DFT results

| Formula | Space group | System | Theory | Remark | Result | experiment |
|---|---|---|---|---|---|---|
| ordered Mg₀.₂₅Zn₀.₇₅O | P2₁/m, #11 | (010) slab, thickness t = 6.0 Å | r²SCAN+D3(BJ) | - | theoretical Eg^dir 1.019 eV | Mg0.25Zn0.75O (alloy, P63mc): band gap 3.83 eV (film, optical absorption) |
| Sn2Si3 | Cm | Sb substituting for Sn (site 1 of 4), 1 in 12 | rVV10 | - | electronic density of states near the Fermi level (within about 0.4 eV) 0.206 states/eV per atom | - |
| Zr4GaPN2 | P-6m2 | neutral P vacancy, 32-atom cell | r2SCAN | - | average outward relaxation of the first-neighbor shell around the defect 0.015 angstrom; largest displacement of a host atom 0.107 angstrom | - |
| CoNi₃Al₄ | C2/m, #12 | gallium-for-cobalt substitution, site fraction 1/4 | r2SCAN | doubtful | energy of substitution 1.79 eV | - |
| ZrS₂IBr | P-1, #2 | isolated sheet, 2L | rev-vdW-DF2 | - | cleaving energy 0.23 J m-2 | - |
| ZrSn₂S₆ | P-31m, #162 | isolated sheet, 2L | rVV10 | doubtful: the cells may differ in a second way, such as a distortion that only some of them made, so their differences needn't come from the stated change | ionization potential 6.74 eV | - |
| VSn₂ | I4/mcm, #140 | (101) slab, thickness t = 4.1 Å | HSE06 | doubtful | WF 4.12 eV | - |
| Hf₂TiMoN₂ | Amm2, #38 | phosphorus-for-nitrogen substitution (next to 4 Hf, 1 Mo and 1 Ti), site fraction 1/8 | HISS | doubtful: the cell isn't fully relaxed | electronic density of states near the Fermi level (within about 0.4 eV) 0.354 states/eV per atom | - |
| K₂InCl₃ | Immm, #71 | - | HSE06 | - | average volume per atom 32.6 Å³ per atom | - |
| Mg₂YPd₄Sn | R-3m, #166 | neutral missing magnesium atom, simulation box of 32 atoms | PBEsol | - | electronic density of states near the Fermi level (within about 0.4 eV) 0.383 states/eV per atom | - |
| K₂HfH₆ | P-62m, #189 | rubidium-for-potassium substitution, x_Rb = 25% | vdW-DF-cx | - | theoretical largest energy gap near the Fermi level 3.788 eV; theoretical occupied-unoccupied gap 3.788 eV | - |
| Pd₄Cu₃Sn₂ | C2/m, #12 | - | r2SCAN | - | B0 155 GPa | - |
| InGa2B2P5 | R3m | Ge substituting for P (site 5 of 5), 1 in 15 | PBEsol | - | theoretical occupied-unoccupied gap 0.000 eV | - |
| NiHfAs₂ | Pnma, #62 | (001) slab, thickness t = 13.0 Å | HSE06 | - | WF 4.85 eV | - |
| Ta2O5 | Pmmn | Mn substituting for Ta, 12.5% Mn | HSE06 | - | theoretical largest energy gap near the Fermi level 2.033 eV; theoretical occupied-unoccupied gap 2.033 eV; total magnetic moment per cell 2 Bohr magnetons; maximum local spin moment 2.631 Bohr magnetons | undoped Ta2O5 (Amm2): band gap 4.0 eV (powder, diffuse reflectance) |
| Rh₈ScSn₁₅ | Imm2, #44 | - | HSE06 | - | electronic density of states near the Fermi level (within about 0.4 eV) 0.305 states/eV per atom | - |
| Pb₃Cd₃S₄Se₂ | Cm, #8 | indium-for-cadmium substitution (next to 4 S), site fraction 1/9 | HSE06 | doubtful: it includes the strain energy of another functional's geometry | energy of substitution 0.94 eV | - |
| CrPt5 | P-62m | - | r²SCAN-L | - | net magnetic moment μ 0.46 μB per atom | - |
| CaRhGe₂ | C2/m, #12 | neutral missing rhodium atom, simulation box of 32 atoms | r2SCAN | - | average outward relaxation of the first-neighbor shell around the defect 0.096 angstrom; largest displacement of a host atom 0.361 angstrom | - |
| TiTa₂W₂Mo₄ | C2/m, #12 | (001) slab, thickness t = 13.4 Å | HSE06 | - | theoretical Eg 0.00 eV | - |
| Si2GeSn | Ama2 | (100) surface, 10.0 Å film, hydrogen-capped | sX-LDA | - | ionization potential 4.76 eV | - |
| Zr₂AgAl₂ | P4/mbm, #127 | (100) slab, thickness t = 16.6 Å | PBEsol | - | WF 3.80 eV | - |
| Nb₈Pd | I4/mmm, #139 | neutral nitrogen interstitial, simulation box of 27 atoms | PBEsol | - | electronic density of states near the Fermi level (within about 0.4 eV) 0.848 states/eV per atom | - |
| CsRb₂Ag₃Sb₂ | R-3m, #166 | - | HSE06 | - | Hill shear modulus 8.57 GPa; polycrystalline Young's modulus (Hill) 22.04 GPa; c11 28.27 GPa; c12 9.32 GPa; c13 12.04 GPa; c33 31.05 GPa | - |
| PtAu₂Cu₃ | C2/m, #12 | neutral copper-on-platinum antisite, simulation box of 36 atoms | PBEsol | - | electronic density of states near the Fermi level (within about 0.4 eV) 0.295 states/eV per atom | - |
| TiMo₃ | Fm-3m, #225 | - | LDA | - | electronic density of states near the Fermi level (within about 0.2 eV) 0.798 states/eV per atom; ⟨vF⟩ 5.645 10⁵ m/s | - |
| Zn2BiVO6 | P-1 | Ti substituting for Bi, 1 in 4 | r2SCAN | - | energy of substitution -3.43 eV | - |
| MnFeS₃ | P2₁/m, #11 | (010) slab, thickness t = 4.8 Å | r2SCAN | doubtful | surface energy γ 0.63 J m-2 | - |
| SrCa2Zn3 | P4/mmm | (101) surface, 10.5 Å film | MACE-MPA-0 (machine-learned potential) | - | surface energy γ 0.64 J m-2 | - |
| InAlSe2 | I4/mcm | (100) surface, 8.1 Å film | r2SCAN | doubtful | electronic density of states near the Fermi level (within about 0.2 eV) 0.132 states/eV per atom | - |
| MgGa₂ | I4/mmm, #139 | indium-for-magnesium substitution, site fraction 1/9 | PET-OMat-S (machine-learned potential) | - | energy of substitution 0.29 eV | - |
| Sc₂Ir₅P₂ | P4/mmm, #123 | gold-for-iridium substitution (14-fold site), site fraction 1/20 | HSE06 | - | energy of substitution 0.10 eV | - |